According to rMS-RPBEl, rhombohedral Zr4NbN5 (space group R-3m, No. 166) has a density of states within about 0.2 eV of the Fermi level of 0.324 states/eV per atom.
According to PBEsol, TiMnCoGa (space group F-43m) (-2.4% biaxial strain in the (001) plane, other dimensions held) has a density of states within about 0.2 eV of the Fermi level of 1.023 states/eV per atom, a mean Fermi velocity of 1.397 10⁵ m/s, a spin polarisation near the Fermi level of -87.76 %, a largest spin moment on one atom of 0.852 μB, a magnetocrystalline anisotropy (positive for an easy axis) of -0.007 meV/atom and a magnetocrystalline anisotropy per volume (positive for an easy axis) of -0.092 MJ/m³.
According to r2SCAN, a two-dimensional (2D) nanosheet of molybdenum ditelluride has a density of states within about 0.2 eV of the Fermi level of 0.154 states/eV per atom.
At the TASK level, monoclinic RuPd3Ge4 (space group Pm, No. 6) (biaxially strained by +1% in the (001) plane) shows a density of states within about 0.2 eV of the Fermi level of 0.337 states/eV per atom.
According to PBEsol, MgZrCd (space group P4/nmm) has a density of states within about 0.2 eV of the Fermi level of 0.588 states/eV per atom.
At the r2SCAN level, monoclinic Ti2NbWC3 (space group Cm, No. 8) (biaxially strained by +1.2% in the (001) plane) (remark: doubtful: the average over energy may be far from the value at the Fermi level itself, and can even change the other way) shows a density of states within about 0.2 eV of the Fermi level of 0.384 states/eV per atom.
According to PBEsol, orthorhombic W4Ru2CoCu (space group Amm2, No. 38) has a density of states within about 0.2 eV of the Fermi level of 0.699 states/eV per atom.
According to optPBE-vdW, monoclinic MoPd3Ni (space group C2/c, No. 15) has a density of states within about 0.2 eV of the Fermi level of 0.915 states/eV per atom.
According to LAK, tetragonal Li3SbSe4 (space group I4/mmm, No. 139) has a density of states within about 0.2 eV of the Fermi level of 0.575 states/eV per atom.
According to HSE06, tetragonal PbSnZnSe3 (space group I4mm, No. 107) (pressurized to 4 GPa) (remark: doubtful: the average over energy may be far from the value at the Fermi level itself, and can even change the other way) has a density of states within about 0.2 eV of the Fermi level of 0.069 states/eV per atom.
According to r2SCAN, monoclinic AuOF (space group C2/m, No. 12) has a density of states within about 0.2 eV of the Fermi level of 0.729 states/eV per atom.
At the PBEsol level, cubic CrMn2Ni (space group Fm-3m, No. 225) (remark: doubtful) shows a density of states within about 0.2 eV of the Fermi level of 1.120 states/eV per atom, a mean Fermi velocity of 1.981 10⁵ m/s, a spin polarisation near the Fermi level of -55.52 % and a largest spin moment on one atom of 2.417 μB.
At the PBEsol level, B2 cobalt aluminide (space group Pm-3m, No. 221) shows a density of states within about 0.2 eV of the Fermi level of 0.490 states/eV per atom, a mean Fermi velocity of 3.107 10⁵ m/s and an energy relative to the P213 structure of -182.8 meV/atom.
According to r2SCAN, Y2Co5P2 (space group P4/mmm) (-3% biaxial strain in the (001) plane) has a density of states within about 0.2 eV of the Fermi level of 0.547 states/eV per atom.
According to HSEsol, orthorhombic LaNi2Ge (space group Cmcm, No. 63) has a density of states within about 0.2 eV of the Fermi level of 0.545 states/eV per atom.
At the r2SCAN+rVV10 level, Os4Ni5 (space group I4/mmm) shows a density of states within about 0.2 eV of the Fermi level of 1.144 states/eV per atom.
At the LAK level, trigonal CoNiW2P4 (space group P-3m1, No. 164) (pressurized to 4.5 GPa) shows a density of states within about 0.2 eV of the Fermi level of 0.295 states/eV per atom.
At the LDA level, PtFe2Ni5 (space group Cmmm) shows a density of states within about 0.2 eV of the Fermi level of 1.061 states/eV per atom, a spin polarisation near the Fermi level of -64.04 % and a largest spin moment on one atom of 2.829 μB.
At the PBEsol level, monoclinic CoIn2Si2 (space group C2/m, No. 12) (using the CoAl2Si2 cell parameters) shows a density of states within about 0.2 eV of the Fermi level of 0.340 states/eV per atom.
At the BEEF-vdW level, hexagonal Hf4NiGaN2 (space group P-6m2, No. 187) shows a density of states within about 0.2 eV of the Fermi level of 0.622 states/eV per atom.
At the HSE12 level, Mo3NbW2Ag2 (space group Pmm2) (at 3 GPa) (remark: doubtful: it relaxed to a cell whose proportions differ from the given one's by over 8%) shows a density of states within about 0.2 eV of the Fermi level of 0.578 states/eV per atom.
At the r2SCAN level, cubic MgLa3O (space group Pm-3m, No. 221) (pressurized to 2 GPa) shows a density of states within about 0.2 eV of the Fermi level of 0.704 states/eV per atom.
At the PBEsol level, tetragonal Hf5TaAg2 (space group P-4m2, No. 115) (+2.4% strain along [001], no Poisson relaxation) shows a density of states within about 0.2 eV of the Fermi level of 0.937 states/eV per atom, an energy relative to the unstrained cell of 8.999 meV/atom and a uniaxial stress, positive in tension of 5.973 GPa.
Experimentally, unstrained LaMnGe (P4/nmm) has an ordered moment of 2.41 μB (for Mn, 280 K, neutron powder diffraction). According to PBEsol, tetragonal LaMnGe (space group P4/nmm, No. 129) (+1% [001] uniaxial strain) has a density of states within about 0.2 eV of the Fermi level of 0.801 states/eV per atom, a spin polarisation near the Fermi level of -70.38 %, a largest spin moment on one atom of 2.009 μB, a magnetocrystalline anisotropy (positive for an easy axis) of 0.206 meV/atom, a magnetocrystalline anisotropy per volume (positive for an easy axis) of 1.613 MJ/m³ and an orbital moment of the most magnetic element of 0.015 μB.
At the r2SCAN+D3(BJ) level, monoclinic ordered Zr0.5Ti0.5Se2 (space group P2/m, No. 10) (-3% strain along [010], no Poisson relaxation) shows a density of states within about 0.2 eV of the Fermi level of 0.127 states/eV per atom, an energy relative to the unstrained cell of 8.283 meV/atom and a uniaxial stress, positive in tension of -3.768 GPa.
According to LDA, orthorhombic TiSiGe (space group Fdd2, No. 43) has a density of states within about 0.2 eV of the Fermi level of 0.355 states/eV per atom.
According to PBEsol, tetragonal AgRuNi2C (space group P4/mmm, No. 123) has a density of states within about 0.2 eV of the Fermi level of 1.111 states/eV per atom, a shear modulus (Hill average) of 92.66 GPa, a Young's modulus (Hill average) of 245.7 GPa, an elastic constant C11 of 363.3 GPa, an elastic constant C12 of 175.6 GPa and an elastic constant C13 of 130.7 GPa.
According to HSE06, Cu7Ag2 (space group P-31m) (+3% shear strain between [0001] and [1-100]) (remark: doubtful) has a density of states within about 0.2 eV of the Fermi level of 0.199 states/eV per atom.
According to r2SCAN, tetragonal Mg2ScAg (space group I4/mmm, No. 139) has a density of states within about 0.2 eV of the Fermi level of 0.496 states/eV per atom.
At the BLYP level, rhombohedral V4Mo (space group R-3m, No. 166) shows a density of states within about 0.2 eV of the Fermi level of 1.399 states/eV per atom.
According to HSE06, trigonal Rh4NiPt5 (space group P3m1, No. 156) (using the Rh4NiCu5 cell parameters) has a density of states within about 0.2 eV of the Fermi level of 0.463 states/eV per atom, a spin polarisation near the Fermi level of -41.41 % and a largest spin moment on one atom of 1.461 μB.
According to r2SCAN, orthorhombic PrFeSiGe (space group Amm2, No. 38) (-3% strain along [001], no Poisson relaxation) (remark: doubtful) has a density of states within about 0.2 eV of the Fermi level of 0.711 states/eV per atom, a spin polarisation near the Fermi level of 29.90 % and a largest spin moment on one atom of 1.936 μB.